With SevenNet-l3i5 (machine-learned potential), we obtain for a neutral H_i center in LiFeAs (space group P4/nmm) (relative to the pure elements, supercell of 24 atoms) (remark: doubtful: it relaxed to a cell whose proportions differ from the given one's by over 8%) an E_f of 0.60 eV.
Calculations on HgZrS3 (11-20) (space group R-3c) (film thickness 13.2 Å) with PBEsol yield a specific surface energy of 0.48 J m⁻².
With optB86b-vdW, we obtain for a Bi_S center (site 2 of 4) in WMoSe2S2 (space group P3m1) (substituted fraction x = 1/12) (remark: doubtful) a total magnetization of the cell of 0.246 μB and a maximum spin magnetic moment on a single atom of 0.051 μB.
Calculations on a neutral S_i center in CdI2-type HfS2 (biaxial ε∥ = -3% on (0001), 27 atoms/cell) with LDA yield a calculated largest eigenvalue gap in the neighborhood of the Fermi level of 0.474 eV and a calculated HOMO-LUMO energy gap ΔEHL of 0.474 eV. Experiment gives undoped HfS2 (1T layered, P-3m1) a band gap of 2.0 eV.
Calculations on PbGe (space group P3m1) with PET-OMAD-S (machine-learned potential) yield a volume of 26.7 Å^3/atom.
Calculations on a neutral V_Ta center (site 2 of 2) in Ta3NbC4 (space group I4/mmm) (relative to the pure elements, supercell of 32 atoms) with r2SCAN (remark: doubtful) yield an E_f of 4.12 eV.
With optB86b-vdW, we obtain for AgSn2 (1 1 1) (space group Fm-3m) (film thickness 3.9 Å) (remark: doubtful: it includes the strain energy of another functional's geometry) a specific surface energy of 0.55 J m⁻².
Calculations on Ba2BiNbO6 (space group I4/m) with PBEsol yield a directionally averaged hole effective mass (harmonic mean) of 0.393 m_e.
Calculations on hcp Y (0001) (film thickness 8.4 Å) with PBEsol yield a mean nearest-neighbour (NN) spacing of 3.434 angstrom, an extent of the slab's atomic coordinates along the surface normal of 5.472 angstrom and a minimum interatomic distance of 3.434 angstrom.
With SCAN, we obtain for a neutral V_As center (next to 3 Al and 1 Ga) in GaAl4As5 (space group I-4) (relative to the pure elements, supercell of 30 atoms) (remark: doubtful: it includes the strain energy of another functional's geometry) an E_f of 4.40 eV.
With HSE06@PBE, we obtain for GaAl3N4 (11-20) (space group P3m1) (film thickness 4.7 Å) an E_vac − E_CBM of 3.32 eV.
With PBE, we obtain for a neutral V_O center (6-fold site) in LaYAl2O6 (space group R32) (relative to the pure elements, supercell of 40 atoms) (remark: doubtful: it includes the strain energy of another functional's geometry) an E_f of 6.07 eV.